DFT results

When zinc-blende aluminium arsenide [F-43m] (-0.8% biaxial strain in the (110) plane) is calculated with GFN1-xTB (tight binding), the volume is 21.5 Å³ per atom. In experiments on unstrained AlAs (F-43m), the volume is 22.67 Å³/atom (diffraction).

When AuLaGe [P6_3mc] is calculated with PBEsol, the volume is 23.0 Å³ per atom. As measured, it has a volume of 23.45 Å³/atom (diffraction).

We ran r2SCAN+rVV10 on ordered InP0.5As0.5 [P-4m2] and found that its volume is 26.8 Å³ per atom.

When antifluorite dilithium selenide [Fm-3m] (+0.5% biaxial strain in the (001) plane) is calculated with LDA, the volume is 17.0 Å³ per atom. Experiment gives unstrained Li2Se (Fm-3m) a volume of 18.05 Å³/atom (diffraction).

We ran PBEsol on TlH3 [Pm-3m] and found that its volume is 14.8 Å³ per atom.

We ran GFN1-xTB (tight binding) on zinc-blende InP [F-43m] (+2.4% uniaxial strain along [111]) and found that its volume is 26.9 Å³ per atom. In the lab, unstrained InP (F-43m) shows a volume of 25.41 Å³/atom (diffraction).

When geikielite (MgTiO3) [R-3] is calculated with PET-OMAD-S (machine-learned potential), the volume is 10.2 Å³ per atom. As measured, it has a volume of 10.26 Å³/atom (diffraction).

We ran PET-OMAD-S (machine-learned potential) on 2H delafossite copper(I) aluminate and found that its volume is 9.9 Å³ per atom. In the lab, it shows a volume of 9.99 Å³/atom (diffraction).

When Ta [Im-3m] (at 4.5 GPa) is calculated with PBE, the volume is 17.9 Å³ per atom. Measurements on Ta (Im-3m) at ambient pressure find a volume of 18.01 Å³/atom (diffraction).

We ran PET-MAD-S 1.6 (machine-learned potential) on ordered W0.75Mo0.25 [Pm-3m] and found that its volume is 16.1 Å³ per atom.

When NiMoWNb [F-43m] is calculated with LDA, the volume is 14.6 Å³ per atom.

We ran PBEsol on cubic SrF2 [Fm-3m] and found that its volume is 16.0 Å³ per atom. Experiment gives it a volume of 16.26 Å³/atom (diffraction).

When L12 CuPt3 [Pm-3m] is calculated with PBEsol, the volume is 14.2 Å³ per atom.

We ran rSCAN on NaCl-type lithium bromide and found that its volume is 20.7 Å³ per atom. Experimentally, LiBr (Fm-3m) has a volume of 20.81 Å³/atom (diffraction).

When ordered Mg0.75Zn0.25Se [Cm] is calculated with PBE+D3, the volume is 25.7 Å³ per atom.

When w-boron nitride [P6_3mc] (at 9 GPa) is calculated with PW91, the volume is 5.8 Å³ per atom. Measurements on BN (F-43m) at ambient pressure find a volume of 5.91 Å³/atom (diffraction).

When ordered Mg0.75Zn0.25O [P4/mmm] (-2.4% biaxial strain in the (001) plane) is calculated with rigid-ion Morse (force field), the volume is 9.1 Å³ per atom.

We ran MACE-MPA-0 (machine-learned potential) on AlB2-type yttrium diboride [P6/mmm] (at 3 GPa) and found that its volume is 11.7 Å³ per atom. As measured, YB2 (P6/mmm) at ambient pressure has a volume of 11.98 Å³/atom (diffraction).

We ran MACE-MPA-0 (machine-learned potential) on InSc2N3 [Immm] and found that its volume is 11.9 Å³ per atom.

When B2 YZn [Pm-3m] (+3% uniaxial strain along [001]) is calculated with LDA, the volume is 21.0 Å³ per atom. In experiments on unstrained YZn (Pm-3m), the volume is 22.90 Å³/atom (diffraction).

We ran PBEsol on insoluble anhydrite (calcium sulphate) and found that its volume is 12.6 Å³ per atom. Experimentally, it has a volume of 12.76 Å³/atom (diffraction).

When ZnBeSeTe [R3m] (-1% biaxial strain in the (0001) plane) is calculated with PET-MAD-S 1.6 (machine-learned potential), the volume is 22.3 Å³ per atom.

When AlIn2PSb2 [I-4m2] is calculated with PBEsol, the volume is 29.6 Å³ per atom.

We ran PET-OMAD-S (machine-learned potential) on ordered Hf0.75Zr0.25C [Pm-3m] and found that its volume is 12.4 Å³ per atom.

We ran PBEsol on fcc platinum and found that its volume is 15.0 Å³ per atom. In the lab, it shows a volume of 15.08 Å³/atom (diffraction).

We ran PBE on AlIn2PAs2 [I-4m2] and found that its volume is 26.3 Å³ per atom.

When AgTi2 [I4/mmm] is calculated with LDA, the volume is 16.0 Å³ per atom.

We ran PBEsol on B3 beryllium selenide (-1.2% uniaxial strain along [110]) and found that its volume is 16.7 Å³ per atom.

We ran MACE-MPA-0 (machine-learned potential) on HfTaCN [P3m1] and found that its volume is 11.5 Å³ per atom.

We ran GFN1-xTB (tight binding) on cubic gallium(III) arsenide (+1.2% uniaxial strain along [110]) and found that its volume is 24.2 Å³ per atom. Experimentally, unstrained GaAs (F-43m) has a volume of 22.59 Å³/atom (diffraction).

We ran PET-MAD-S 1.6 (machine-learned potential) on alpha-tungsten monocarbide and found that its volume is 10.5 Å³ per atom. Measurements on it find a volume of 10.38 Å³/atom (diffraction).

When CrB-type CaSi [Cmcm] (at 8 GPa) is calculated with r2SCAN, the volume is 21.2 Å³ per atom. In experiments on CaSi (Cmcm) at ambient pressure, the volume is 24.22 Å³/atom (diffraction).